First-principles data

TiPt6Pd (space group P4/mmm), -2% biaxial strain in the (001) plane by mTASK => calculated E_gap 0.00 eV
rhombohedral K2AuH (space group No. 166) by HSE => calculated E_gap 2.66 eV
trigonal Ga3PAs2 (space group No. 156) by RS-DDH => calculated E_gap 1.38 eV
orthorhombic Li3VS2Se2 (space group No. 35) by vdW-DF2 => calculated E_gap 1.49 eV
monoclinic InAlGa2TeSe3 (space group No. 8) by r²SCAN => calculated E_gap 1.12 eV
chalcopyrite CdSnP2 (space group I-42d) by B1WC => calculated E_gap 1.14 eV; vs lab value: band gap = 1.17 eV (chalcopyrite, direct, lowest interband transition A)
Rb2LuAgCl6 (space group Fm-3m) by TM => calculated E_gap 3.66 eV
trigonal AlIn5P6 (space group No. 162) by SCAN => calculated E_gap 0.00 eV
hexagonal CdZnO2 (space group No. 194) by r²SCANh => calculated E_gap 1.66 eV
tetragonal ZnIn2SnP4 (space group No. 121) by HISS+SOC => calculated E_gap 1.81 eV
stannite Cu2CdGeTe4, under 2 GPa by HSE => calculated E_gap 0.80 eV
Sr2La2NaLiS2Se4 (space group Amm2) by B1WC => calculated E_gap 2.69 eV
monoclinic Mg3Pt6CoNi2 (space group No. 12) by PBEsol+DMFT => calculated E_gap 0.00 eV
kesterite Cu2ZnSnSe4 (space group No. 82), +3% shear, axes [110] and [001] by HSE => calculated E_gap 0.86 eV; vs lab value: unstrained Cu2ZnSnSe4 (I-4): band gap = 1.0 eV
cubic LiVF6 (space group No. 225) by PBE0 => calculated E_gap 5.63 eV
orthorhombic Ti2ZnGe3 (space group No. 38), -2% biaxial strain parallel to (100) by HSE12s => calculated E_gap 0.00 eV